BTiN2Cl (I-4m2) | HSEsol | computed bandgap: 2.35 eV
CsCl-type FeAl, under biaxial strain of +2% in the (001) plane, other dimensions fixed | PBEsol | DOS within ~0.2 eV of E_F: 1.187 states/eV per atom | average electron speed at the Fermi level: 2.830 10⁵ m/s | spin polarisation near the Fermi level: -78.25 % | maximum local spin moment: 0.807 μ_B [experimental value: unstrained FeAl (Pm-3m): ordered moment = 0 μB (for Fe)]
Mg3CdO4 (Pm-3m), under 6 GPa pressure | PBEsol | cell volume per atom: 10.2 A^3/atom
WMoSeTe2S (P3m1), +1% (0001) biaxial strain | r²SCAN | m_e*: 0.83 mₑ
GaAlBi2 (P-4m2) | MACE-MPA-0 (machine-learned potential) | lowest q = 0 optical phonon frequency ν_opt (minus sign if imaginary): 51.96 cm⁻¹
ZrIr4Hg (F-43m) | PET-OMat-S (machine-learned potential) | cell volume per atom: 17.1 A^3/atom
Sb2Se3, 2D slab | PBEsol | orientationally averaged effective hole mass (harmonic average): 0.538 mₑ
Pt2AgCu5 (Cmmm), +0.75% biaxial strain in the (010) plane | PBE | computed bandgap: 0.00 eV
LaCu2 (P6/mmm), under 2 GPa pressure | PBE+SOC | DOS within ~0.2 eV of E_F: 0.644 states/eV per atom | average electron speed at the Fermi level: 5.149 10⁵ m/s
CoFeF4 (Cmmm) | PBE | mass per unit volume: 4.301 g/cc | mean distance to the closest neighbouring atom: 2.026 Å | lattice constant a: 6.690 Å | lattice parameter b: 6.782 Å | cell parameter along the c axis: 3.247 Å | mean Fe-site bond distance (CN = 6): 2.076 Å
LiSbO3 (R-3) | PBE | m_e*: 0.44 mₑ
3R graphite (C) | GFN1-xTB (tight binding) | cell volume per atom: 8.6 A^3/atom [experimental value: volume = 8.74 Å³/atom (diffraction)]
high quartz (SiO2), +1% strain applied along the [0001] axis | rigid-ion Morse (force field) | strain energy: 0.455 meV per atom | uniaxial stress (+ tensile, − compressive): 1.066 GPa
Sr2MnS4 (I4/mmm), +2.4% (001) biaxial strain | PBEsol | DOS within ~0.2 eV of E_F: 0.501 states/eV per atom | spin polarisation near the Fermi level: 22.31 % | maximum local spin moment: 3.060 μ_B | mean biaxial stress (tension positive): 2.175 GPa
AlBa2NbO6 (P4/mmm) | HSE06 | computed bandgap: 1.63 eV
tetragonal PbTiO3 (P4mm), -2.25% uniaxial strain along [001] | GW (G0W0 from PBE) | computed E_g^dir: 4.509 eV
Ag2In2Bi (Cm) | PET-OMAD-S (machine-learned potential) (remark: doubtful: it relaxed to a cell whose proportions differ from the given one's by over 8%) | lowest q = 0 optical phonon frequency ν_opt (minus sign if imaginary): 40.26 cm⁻¹
tetragonal NaNbO3 (P4/mbm), -1% (100) biaxial strain | LDA | computed bandgap: 1.55 eV [experimental value: unstrained NaNbO3 (orthorhombic perovskite, Pbcm): band gap = 3.45 eV]
Hf2TiC3 (P-3m1), -0.75% (0001) biaxial strain | PBE | lattice constant a: 3.201 Å | cell parameter along the c axis: 7.896 Å | mass per unit volume: 10.45 g/cc | mean distance to the closest neighbouring atom: 2.257 Å | shortest center-to-vertex distance in the Ti coordination polyhedron: 2.219 Å | distance from titanium to the furthest atom in its first coordination sphere: 2.219 Å
TiO (Pm-3m) | AM05 | DOS within ~0.2 eV of E_F: 0.832 states/eV per atom | polycrystalline shear modulus in the Voigt-Reuss-Hill approximation: 58.16 GPa | VRH-averaged elastic modulus E: 160.6 GPa | C11: 321.8 GPa | C12: 175.3 GPa | C44: 49.83 GPa
GeSb2Te4, 2D slab, uniaxially strained in-plane by +1%, normal to a shortest lattice vector, remaining dimensions unchanged | PBEsol | strain energy: 0.499 meV per atom | σ_2D (uniaxial, tensile positive): 0.931 N/m
SnTeO4 (Cmmm) | MACE-MPA-0+D3(BJ) (machine-learned potential) | cell volume per atom: 13.6 A^3/atom
NbMo (Pm-3m) | MACE-MPA-0 (machine-learned potential) | cell volume per atom: 16.9 A^3/atom
Zr3NbMo2N6 (Cm), +1% biaxial strain in the (010) plane | r²SCAN | distance from molybdenum to the furthest atom in its first coordination sphere: 2.396 Å | ε_⊥ (normal to the (010) plane): -0.570 %
Cd3Mg3S5Se (P3m1) | PET-OMat-S (machine-learned potential) | cell volume per atom: 25.2 A^3/atom
Mo4S3Se2Te3 (Pm), under biaxial strain of +3% in the (001) plane, other dimensions fixed | LDA | orientationally averaged effective hole mass (harmonic average): 0.952 mₑ
MgZnSe2 (P3m1), -0.5% strain applied along the [1-100] axis | PBE | strain energy: 0.124 meV per atom | uniaxial stress (+ tensile, − compressive): -0.274 GPa
HfZr2TiO8 (Pm), +3.6% strain applied along the [100] axis | PBE+U | orientationally averaged effective hole mass (harmonic average): 2.622 mₑ
AlSb (Pa-3) | PBEsol | B_0: 54 GPa [experimental value: AlSb (zincblende, F-43m): bulk modulus = 58.2 GPa]
rock salt CaO (Fm-3m), under 8 GPa pressure | PBE | computed E_g^dir: 3.995 eV [experimental value: CaO (NaCl type, Fm-3m) at ambient pressure: smallest direct gap = 6.88 eV (single crystal, 2 K, direct gap at X point)]
B2NP (P-4m2) | RPBE | ΔH_f: -0.32 eV atom⁻¹
Zn2Sn3O8 (P63mc), -2% (0001) biaxial strain | PBEsol | strain energy: 10.24 meV per atom | mean biaxial stress (tension positive): -6.603 GPa